First-principles data

DFT-HSE06 run on orthorhombic nickel molybdate (space group #63), uudd state finished: computed band gap = 4.28 eV; vs experiment: NiMoO4 (C2/m): band gap 2.0 eV
DFT-HSE06 run on monoclinic In2Ga2BAs5 (space group #8), +2% strain applied along the [100] axis finished: computed band gap = 0.76 eV
DFT-r2SCAN run on orthorhombic Nb3Mo2Ru (space group #65), +1.5% equibiaxial strain in (001), other strain components zero finished: computed band gap = 0.00 eV
r²SCAN+rVV10 run on C16H12Se2 (space group P21/c) finished: computed band gap = 1.73 eV
DFT (LDA) run on rhombohedral In4Al3N2As5 (space group #160) finished: computed band gap = 0.00 eV
DFT-HSE06 run on monoclinic ordered Hg0.75Zn0.25Se0.75Te0.25 (space group #6), in the unit cell of Cd3ZnSe3Te finished: computed band gap = 0.37 eV
DFT (LDA) run on CsCl-type indium monotelluride, at 3 gigapascals finished: computed band gap = 0.00 eV; vs experiment: InTe (I4/mcm) at ambient pressure: band gap 0.22 eV (polycrystal, optical absorption)
sX-LDA run on antiperovskite Sr3GeO (space group #62), biaxial ε_∥ = +0.75%, (001) plane finished: computed band gap = 0.45 eV
r²SCAN+D3(BJ) run on tetragonal Bi4Sn3O12 (space group #139) finished: computed band gap = 1.96 eV
revTPSS run on monoclinic PdGeS2Se (space group #12), +1.5% equibiaxial strain in (010), other strain components zero finished: computed band gap = 1.20 eV
HSE06+D3 run on rhombohedral Bi2Se2Te (space group #160) finished: computed band gap = 0.82 eV; vs experiment: Bi2Se2Te (alloy, R-3m): band gap 0.25 eV (ARPES at 10-80 K)
DFT-r2SCAN run on MnCN2 (space group P-6m2) finished: computed band gap = 1.22 eV; vs experiment: MnCN2 (R-3m): band gap 3.4 eV (powder, 295 K, N K-edge X-ray emission and absorption)
DFT-HSE06 run on TaNiSi3 (space group Cmmm), on the lattice of HfNiSi3 finished: computed band gap = 0.00 eV
HSE12s run on tetragonal V2MoNi (space group #123), at 1.5 gigapascals finished: computed band gap = 0.00 eV
GW (G0W0@r²SCAN) run on C10H6B2F4N4 (space group C2/m), at 4 GPa finished: computed band gap = 6.20 eV
vdW-DF2 run on rhombohedral InSbSeTe2 (space group #160) finished: computed band gap = 0.23 eV
HSE12s run on tetragonal URh2Ge2 (space group #139), ε = +2.4% along [100], all other strain components zero finished: computed band gap = 0.00 eV; vs experiment: unstrained URh2Ge2 (phase not stated): band gap 0 eV (a metal, no gap)
DFT-PBEsol run on orthorhombic Ta4IrCu3 (space group #47) finished: computed band gap = 0.00 eV
DFT-HSE06 run on Li2O (space group Pnma), at 8 GPa finished: computed band gap = 8.40 eV; vs experiment: Li2O (Fm-3m) at ambient pressure: band gap 8.0 eV
DFT-HSE06 run on orthorhombic BeAg2SnTe4 (space group #40) finished: computed band gap = 0.51 eV
PBEsol+DMFT run on orthorhombic Cu3TlS6 (space group #65) finished: computed band gap = 0.00 eV
PBEsol+DMFT run on tetragonal TaPd (space group #123) finished: computed band gap = 0.00 eV
TASK run on tetragonal Li2MgSnSe4 (space group #82) finished: computed band gap = 3.05 eV; vs experiment: Li2MgSnSe4 (orthorhombic diamond-like, Pmn21): band gap 2.62 eV (powder, 300 K, UV-vis-NIR diffuse reflectance)
DFT-PBEsol run on Bi2O2Te (space group I4/mmm), +2.4% biaxial strain in the (100) plane finished: computed band gap = 0.00 eV